Calculated properties

[PBEsol] orthorhombic WNb (space group Cmmm, orthorhombic), (100) face, film thickness 8.0 Å: E_surf = 3.54 J/m²
[r²SCAN] PtSeTe (space group Cm), (010) surface, 5.9 Å film: mean density of states in a window of roughly ±0.2 eV centred on E_F = 0.405 states/eV per atom
[r²SCAN] orthorhombic Al2MgO4 (space group Imma, orthorhombic), neutral magnesium-on-aluminum antisite (4-fold site), 28-atom cell, chemical potentials of the pure elements (remark: doubtful: it includes the strain energy of another functional's geometry): formation enthalpy = 3.91 eV
[SevenNet-0 (machine-learned potential)] FeAs2 (space group Pnnm), Co substituting for Fe, 1 in 8: substitutional energy = -0.12 eV
[r²SCAN] 4H-NbSe2 (space group P-6m2), sheet, 5 layers: electron work function = 5.75 eV [experiment: NbSe2 (P63/mmc): work function = 5.9 eV]
[LDA] hexagonal MoTi2Hf3N6 (space group P-62m, hexagonal): V/N = 10.1 Å^3/atom
[PBE] tetragonal MnNaP (space group P4/nmm, tetragonal), (100) face, film thickness 5.6 Å: mean density of states in a window of roughly ±0.2 eV centred on E_F = 0.550 states/eV per atom, spin polarization around the Fermi energy = -43.23 %, maximum spin magnetic moment on a single atom = 2.864 μB
[HSE06@PBE] rhombohedral AlLuO3 (space group R32, rhombohedral), phosphorus on the oxygen site (next to 2 Al and 2 Lu), 16.7% P doping: calculated max. energy gap near E_F = 1.817 eV, calculated occupied-unoccupied gap = 1.379 eV, net spin magnetisation per cell = 1 μB, maximum spin magnetic moment on a single atom = 0.281 μB